Simulation summary

At the r2SCAN meta-GGA level, orthorhombic NaZn2BO4 (space group Pmn2_1) shows a volume of 10.2 Å³/atom. At the r2SCAN meta-GGA level, monoclinic H5O2F (space group P2_1) shows a volume of 8.6 Å³/atom. At the r2SCAN meta-GGA level, monoclinic KLuZrSe4 (space group P2/m) shows a volume of 30.6 Å³/atom. According to r2SCAN meta-GGA, tetragonal Li2In5 (space group P4/mmm) has a volume of 23.0 Å³/atom. In the lab, K3VS4 (Pnma) shows a volume of 27.56 Å³/atom (diffraction). According to r²SCAN+rVV10, K3VS4 (space group I-43m) has a volume of 27.1 Å³/atom. According to r2SCAN meta-GGA, rhombohedral Ag3F2 (space group R32) has a volume of 17.4 Å³/atom. At the r²SCAN+U level, rhombohedral LuAc2CoO6 (space group R-3) shows a volume of 13.2 Å³/atom. According to r2SCAN meta-GGA, Hg2AuSbF6 (space group R3) has a volume of 15.7 Å³/atom.